At the DFT (LDA) level, the (110) surface of cubic LiPd₂Sn in Fm3̄m, cubic (4.4 Å film) shows a density of states within about 0.2 eV of the Fermi level of 0.443 states/eV per atom.
According to DFT-r2SCAN, the point defect Sn_Ga (site 2 of 2) in rhombohedral Sc₂InGa₂N₅ in R3m, rhombohedral (1 in 8) has a lattice constant a of 3.160 Å, a lattice constant c of 38.32 Å, a mean distance from the doped site to its 6 nearest neighbours of 2.200 Å and a change in volume per atom of 1.478 %.
According to DFT (LDA), a neutral Sb vacancy in InGa2SbAs2 in P3m1 (24-atom cell) has a density of states within about 0.4 eV of the Fermi level of 0.122 states/eV per atom.
At the DFT-PBEsol level, the (100) surface of monoclinic InGaO₃ in C2/m, monoclinic (12.7 Å film) shows an ionization potential of 6.7 eV.
According to DFT-PBEsol, Ge substituting for Si in Mo6AlSi in Pm-3 (1 in 4) has a density of states within about 0.4 eV of the Fermi level of 0.484 states/eV per atom.
At the rev-vdW-DF2 level, the point defect Sn_Bi× in rhombohedral SnBiSbSe₄ in R3m, rhombohedral (28-atom cell) shows a mean outward shift of the defect site's first shell of neighbours of -0.005 Å and a largest shift of a host atom of 0.108 Å.
At the DFT-PBE level, the (010) surface of orthorhombic In₃PAsSb in Imm2, orthorhombic (4.4 Å film) shows an ionization potential of 4.8 eV.
According to DFT-PBEsol, cubic yttrium dodecaboride in Fm3̄m, cubic has a volume of 8 Å³/atom. As measured, YB12 (Fm-3m) has a volume of 8.11 Å³/atom (diffraction).
At the DFT (LDA) level, the point defect Vac_In× in tetragonal InGaAl₂N₄ in P4̄2m, tetragonal (32-atom cell) shows a net spin moment of the cell of 3 μB and a largest spin moment on one atom of 0.685 μB.
According to DFT-PBE, WC-type NbN in P-6m2 (remark: doubtful: it includes the strain energy of another functional's geometry) has a formation energy of -1.2 eV/atom. Measurements on NbN (phase not stated) find a formation enthalpy of -237.7 kJ/mol (298 K).
According to DFT-PBE, rhombohedral Cd₂HgZn₂S₅ in R3m, rhombohedral has an elastic constant C13 of 38.96 GPa, an elastic constant C33 of 106.4 GPa, an elastic constant C44 of 17.96 GPa, a Poisson's ratio (Hill average) of 0.339, a longitudinal speed of sound in a polycrystal of 4.119 km/s and a transverse speed of sound in a polycrystal of 2.031 km/s.
At the DFT-PBEsol level, a (001)-oriented slab of gold dioxide (about 7 Å thick, with Ag for the outermost Au) shows a calculated band gap of 0.0 eV.
According to DFT (LDA), the (100) surface of orthorhombic PbSiO₄ in Pmn2₁, orthorhombic (9.0 Å film) (remark: doubtful) has a surface energy of 0.5 J/m2.
According to DFT-PBE, the (100) surface of tetragonal YNi₂Ge₂ in I4/mmm, tetragonal (4.1 Å film) has a density of states within about 0.2 eV of the Fermi level of 0.677 states/eV per atom.
According to PBE+D3(BJ), an isolated sheet of trigonal NbSeTe in P3̄m1, trigonal (5 layers) has a mean distance to the nearest neighbour of 2.655 Å, a height between the outermost atoms of 29.59 Å and a mean spacing of the layers of 6.518 Å.
According to DFT-PBE, the (100) surface of tetragonal GaIn₂NAs₂ in I4̄m2, tetragonal (8.0 Å film) has a mean distance to the nearest neighbour of 2.326 Å, a distance between the film's outermost nuclei of 6.741 Å and a shortest distance between two atoms of 2.147 Å.